Calculated properties

Task: estimate the r²SCAN+U result for the strontium iron oxide Sr$_2$FeO$_3$ (Immm).
Answer: volume 15.0 Å³/atom

Q: What does r2SCAN meta-GGA give for LiAuF4 (I4/mcm)?
A: The volume is 12.3 Å³/atom.
Experimentally, LiAuF4 (C2/c) has a volume of 12.22 Å³/atom (diffraction).

Task: estimate the r2SCAN meta-GGA result for elpasolite Rb2KGaF6 (Fm-3m).
Answer: volume 17.0 Å³/atom

Task: estimate the DFT (PBE) result for LiSc4Sn4 (P21/c).
Answer: volume 23.4 Å³/atom

Q: What does r²SCAN+U give for FeAlF6 (Fm-3m)?
A: The volume is 13.0 Å³/atom.

Q: What does r2SCAN meta-GGA give for Lu2ZrO3F4 (C2)?
A: The volume is 11.5 Å³/atom.

Q: What does DFT (PBE) give for the manganese aluminum silicide MnAlSi (Fdd2)?
A: The volume is 12.2 Å³/atom.

Task: estimate the r2SCAN meta-GGA result for the rubidium hafnium zirconium oxide Rb$_2$HfZr$_3$O$_9$ (P2$_1$/m).
Answer: volume 15.4 Å³/atom

Q: What does r²SCAN+rVV10 give for BeGa$_2$SiP$_4$ (I$\bar{4}$2m)?
A: The volume is 18.3 Å³/atom.

Q: What does r2SCAN meta-GGA give for the iron rhodium oxide Fe$_5$Rh$_3$O$_{12}$ (P1)?
A: The volume is 10.3 Å³/atom.

Task: estimate the DFT (PBE) result for ErVB3 (P21/m).
Answer: volume 10.8 Å³/atom

Task: estimate the r²SCAN+rVV10 result for the rubidium gold selenide RbAuSe$_2$ (P2/m).
Answer: volume 30.4 Å³/atom

Task: estimate the r²SCAN+rVV10 result for rock-salt MnN (Fm-3m).
Answer: volume 9.1 Å³/atom

Task: estimate the r2SCAN meta-GGA result for hexagonal ZrRuP.
Answer: volume 15.2 Å³/atom

Task: estimate the HSE06 hybrid DFT result for BaGeO3 (P212121).
Answer: volume 17.2 Å³/atom

Task: estimate the r2SCAN meta-GGA result for the hafnium tin oxide HfSnO$_4$ (P2/c).
Answer: volume 12.1 Å³/atom